Calculated properties

MS2 run on Sc5Sn3 in #193 finished: computed band gap = 0.0 eV
HSE06 run on CdSnCu2S4 in C2 finished: computed band gap = 0.0 eV; vs lab value: CdSnCu2S4 (I-42m): band gap = 1.38 eV
PBEsol run on Hf5CN4 in #12 finished: computed band gap = 0.0 eV
GW (G₀W₀@PBE) run on wurtzite AlSb finished: computed band gap = 1.7 eV; vs lab value: AlSb (phase not stated): band gap = 1.6 eV (indirect, approximate absorption edge, optical absorption)
HSE06@PBE run on ordered BaHf0.25Zr0.75O3 in #229, biaxially strained by +1% in the (001) plane finished: computed band gap = 5.1 eV
PBEsol run on Ta2O5 in Pmmn, +1% biaxial strain in the (100) plane, other dimensions held finished: computed band gap = 2.2 eV; vs lab value: unstrained Ta2O5 (phase not stated): band gap = 3.9 eV
HSE06 run on Sb4SeTe5 in R-3m, -2.25% biaxial strain in the (001) plane finished: computed band gap = 0.0 eV
HSE06@PBE run on HfWO5 in Pmn21, -3.6% uniaxial strain along [100], other dimensions held finished: computed band gap = 2.6 eV
PBE run on Ga2ScAlO6 in #146 finished: computed band gap = 3.8 eV
GLLB-SC run on LiBeAs in #129, under uniaxial strain of +2% in the [100] direction finished: computed band gap = 1.7 eV
PBEsol run on PbSiO3 in #221 finished: computed band gap = 1.8 eV
PBEsol run on Hf2TiS5Se, sheet, on the lattice of Hf2ZrS5Se finished: computed band gap = 0.5 eV
PBE0@PBE run on chalcopyrite NaPN2, biaxially strained by -1.6% in the (001) plane finished: computed band gap = 6.8 eV
LDA run on ordered Mg0.2Cd0.8Se0.4Te0.6 in #119, under uniaxial strain of +1.5% in the [110] direction finished: computed band gap = 0.6 eV
PBE run on Li2VNbO6 in #146, at the lattice parameters of Li2TaNbO6 finished: computed band gap = 2.6 eV
PBE+D3(BJ) run on Pt4S3Se4Te in Cm finished: computed band gap = 0.0 eV
PBE run on V2C in #164, at the lattice parameters of Nb2C finished: computed band gap = 0.0 eV; vs lab value: unstrained VC0.5 (alloy, orthorhombic, Pbcn): band gap = 0 eV (a metal, no gap)
HSE06@PBE run on MoSe2, 2D sheet, uniaxial strain of +2.4% in the sheet plane, transverse to the shortest primitive vector finished: computed band gap = 1.8 eV
MS2 run on Te6O11Br2 in Cmcm, +4.5% shear strain between [001] and [010] finished: computed band gap = 2.8 eV
PBE0@PBE run on MgZnSe2 in P3m1 finished: computed band gap = 3.2 eV
r2SCAN run on HfOsSi in #189, under uniaxial strain of -1.2% in the [11-20] direction finished: computed band gap = 0.0 eV
HSE06@PBE run on Ga2AlSb3 in Pm finished: computed band gap = 0.9 eV
HSE06@PBE run on ordered W0.5Mo0.5Se0.5Te1.5 in #156 finished: computed band gap = 1.0 eV
HSE06@PBE run on Mg5HgTe6 in #156 finished: computed band gap = 1.7 eV
PBEsol run on ordered ScIn0.5Ga0.5O3 in #187 finished: computed band gap = 2.4 eV
r2SCANh+D4+SOC run on B1 CaTe finished: computed band gap = 2.2 eV; vs lab value: optical gap = 4.1 eV
LDA run on MgAl in #166, under uniaxial strain of -3% in the [1-100] direction finished: computed band gap = 0.0 eV; vs lab value: unstrained MgAl (phase not stated): band gap = 0 eV (metallic, no gap)
TPSS run on ordered CdS0.5Se0.5 in #156 finished: computed band gap = 0.9 eV
B3PW91 run on InAl2P3 in #156 finished: computed band gap = 2.4 eV
PBE+D3(BJ) run on CuI in P3m1 finished: computed band gap = 1.6 eV; vs lab value: CuI (F-43m): band gap = 3.0 eV (approximate)
PBEsol run on MgZnO2 in P3m1 finished: computed band gap = 1.7 eV; vs lab value: Mg0.5Zn0.5O (alloy): band gap = 4.5 eV (film, metastable solid solution)
PBEsol run on Cs3CeBr6 in #225, at 1.5 GPa (remark: doubtful: the gap is so narrow that the bands may be crossed or inverted) finished: computed band gap = 0.0 eV